Mn₂FePt₉ in P-3m1 / DFT (r2SCAN) / total magnetic moment per atom 1.17 μB per atom
HfW₂C₂ in R-3m / DFT (PBEsol) (remark: without LO-TO splitting) / highest Γ-point phonon frequency 666 cm-1
YPb₂ in Cmcm, -1.5% equibiaxial strain in (100) / HSEsol+SOC / volume per atom 26.8 Å3/atom; vs measured: unstrained YPb2 (Cmcm): volume 27.77 Å³/atom (diffraction)
Al2LaCu in F-43m / hybrid DFT (HSE06) (remark: doubtful: it includes the strain energy of another functional's geometry) / formation energy per atom -0.27 eV per atom
WTe2 in R3m, +1.5% biaxial strain in the (0001) plane / PBEsol on HSE06 bands with spin–orbit coupling / μn (directional avg., T = 300 K) 189.8 cm²/(V s) / 300 K electron mobility averaged within the strain plane 284.6 cm²/(V s) / mobility of electrons along the normal to the strained plane at room temperature 0.204 cm²/(V s) / p-type carrier mobility at room temperature (orientational average) 430.8 cm²/(V s) / mean μp within the strained plane at room temperature 639.5 cm²/(V s) / mobility of holes along the normal to the strained plane at room temperature 13.37 cm²/(V s)
Be₂CdS₂Se in Cmc2₁ / DFT (r2SCAN) / electron effective mass 0.51 m_0
AgPt in P4/nmm, 2 + 2 superlattice / DFT (r2SCAN) / ab-plane electron-phonon resistivity at room temperature 8.501 μΩ cm / phonon-limited electrical resistivity ρc at room temperature 13.24 μΩ cm / λ 0.296 / conduction-electron mean free path at room temperature 12.07 nm
GaAlB₂N₄ in Pm / r2SCAN-L / calculated direct band gap 4.138 eV
ZrTa₂Si₂ in P4/mbm / DFT (PBEsol) (remark: without LO-TO splitting) / highest Γ-point phonon frequency 459 cm-1
Ca₄Sn₃As₅ in Cm / BEEF-vdW / calculated VBM–CBM gap 0.00 eV
rutile SnO2 in P42/mnm, +2.4% uniaxial strain along [100], other dimensions held / optB88-vdW / calculated direct band gap 0.233 eV; vs measured: unstrained SnO2 (P42/mnm): band gap 3.54 eV
Al₃BP₃Sb in P3m1, under 2 GPa pressure / DFT-LDA / volume per atom 19.2 Å3/atom